Within HSE06, RuSi2 (Cmce) is found to have a theoretical electronic band gap of 1.12 eV.

Within r2SCANh, chalcopyrite CuBSe2 (I-42d, No. 122) is found to have a theoretical electronic band gap of 2.30 eV.

yttrium disulfide (P2_1/c, No. 14) was studied in HSE06, where its theoretical electronic band gap equals 1.13 eV.

Within r2SCAN, Zr5Bi intermetallic (P-62m, No. 189) is found to have a theoretical electronic band gap of 0.00 eV.

the indium titanium oxide InTi15O32 (P-4m2, No. 115) was studied in r2SCANh, where its theoretical electronic band gap equals 0.00 eV.

Within r2SCAN, MgB2C2 (Pnnm, No. 58) is found to have a theoretical electronic band gap of 1.60 eV.

Within HSE06, Ca7NbSi2N9 (P21/m) is found to have a theoretical electronic band gap of 3.16 eV.

Within HSE06, wurtzite aluminium arsenide (P6_3mc, No. 186) is found to have a theoretical electronic band gap of 2.40 eV. As measured, AlAs (cubic, F-43m) has a band gap of 2.16 eV (indirect).

Within HSE06, scheelite-type praseodymium orthoarsenate (remark: 4f levels left out) is found to have a theoretical electronic band gap of 6.22 eV.

BaNb2O6 (Pbam) was studied in HSE06, where its theoretical electronic band gap equals 4.14 eV. When BaNb2O6 (C2221) is measured, the band gap is 3.84 eV (powder, diffuse reflectance).

Within GW (G0W0 from HSE06), half-Heusler SnPtTi (start: HSE06) is found to have a theoretical electronic band gap of 1.19 eV.

the silver palladium sulfide AgPd3S4 (P4_2/m, No. 84) was studied in r2SCAN+rVV10, where its theoretical electronic band gap equals 0.00 eV.

PbBaSi2O6 (P2_1, No. 4) was studied in DD-RSH-CAM with spin-orbit coupling, where its theoretical electronic band gap equals 6.38 eV.

Within HSE06, o-yttrium manganate is found to have a theoretical electronic band gap of 2.72 eV. As measured, YMnO3 (hexagonal, P63cm) has an optical gap of 1.28 eV (single crystal, 298 K, absorption edge).

Within DD-r2SCANH with spin-orbit coupling, the magnesium cadmium selenide MgCd2Se3 (Imm2, No. 44) is found to have a theoretical electronic band gap of 2.55 eV.

Gd4Mg3Co2 (P2/m) was studied in r2SCAN, where its theoretical electronic band gap equals 0.00 eV.

InNbO4 (P2/c) was studied in DD-r2SCANH with spin-orbit coupling, where its theoretical electronic band gap equals 5.55 eV.

In32CAs28P4 (P2, No. 3) (spin-paired calculation) was studied in r2SCAN+rVV10, where its theoretical electronic band gap equals 0.00 eV.

the indium tin nitride In31SnN32 (Pm-3m, No. 221) was studied in r2SCANh, where its theoretical electronic band gap equals 0.00 eV.

Within B3LYP, Si28BC3 (I-43m, No. 217) is found to have a theoretical electronic band gap of 0.00 eV.

Within G0W0 with spin-orbit coupling, the zinc beryllium telluride ZnBeTe2 (I-42d, No. 122) is found to have a theoretical electronic band gap of 2.89 eV.

Within r2SCAN+rVV10, zinc tin diarsenide (P-4m2, No. 115) is found to have a theoretical electronic band gap of 0.15 eV. In the lab, ZnSnAs2 (I-42d) shows a band gap of 0.73 eV.

Co8CP24 (Pmmm) (no spin) was studied in r2SCAN, where its theoretical electronic band gap equals 0.23 eV.

Within DD-r2SCANH with spin-orbit coupling, cubic BaSnO3 (Pm-3m) is found to have a theoretical electronic band gap of 3.67 eV. Experimentally, BaSnO3 (Pm-3m) has a band gap of 3.1 eV (perovskite).